{"formula": "Ta9Nb2(100) surface", "sg": "C2/m", "case": "7.7 Å thick layer", "xc": "r2SCAN", "work function [eV]": 3.89}
{"formula": "Ni2AsSe2", "sg": "P63/mmc", "case": "sheet, N = 2 layers", "xc": "r²SCAN+D3(BJ)", "work function [eV]": 5.36}
{"formula": "Sc2SbSe(100) surface", "sg": "Pnma", "case": "13.5 Å thick layer", "xc": "HSE06", "work function [eV]": 4.22}
{"formula": "BaIr4Ge6(001) surface", "sg": "I-42m", "case": "13.4 Å thick layer", "xc": "r2SCAN", "work function [eV]": 3.85}
{"formula": "Zr2Ni2In", "sg": "Cmmm", "case": "(110) surface, 11.3 Å film", "xc": "PBEsol", "work function [eV]": 3.71}
{"formula": "WCrO4(010) surface", "sg": "Cmmm", "case": "6.7 Å thick layer", "xc": "PBEsol+SOC", "remark": "not the ground state", "work function [eV]": 5.13}
{"formula": "ZrCu2In", "case": "(110) film, thickness ≈ 9 Å, Co substituted for the outermost Cu", "xc": "HSE06", "remark": "doubtful", "work function [eV]": 4.13}
{"formula": "SrGa2Al(010) surface", "sg": "Pnma", "case": "10.4 Å thick layer", "xc": "r²SCAN+D3(BJ)", "work function [eV]": 3.67}
{"formula": "Mg4Zn3(0001) surface", "sg": "P63/m", "case": "4.6 Å thick layer", "xc": "PBEsol", "remark": "doubtful", "work function [eV]": 3.94}
{"formula": "Ba2Au6AgZn", "sg": "C2/m", "case": "(010) surface, 13.8 Å film", "xc": "r2SCAN", "work function [eV]": 3.94}
{"formula": "Ti(11-20) surface", "sg": "R-3m", "case": "4.3 Å thick layer", "experiment": "Ti (P63/mmc): work function = 4.33 eV", "xc": "LDA", "work function [eV]": 3.30}
{"formula": "NpS2(001) surface", "sg": "P4/nmm", "case": "14.9 Å thick layer", "xc": "PBEsol+SOC", "work function [eV]": 4.41}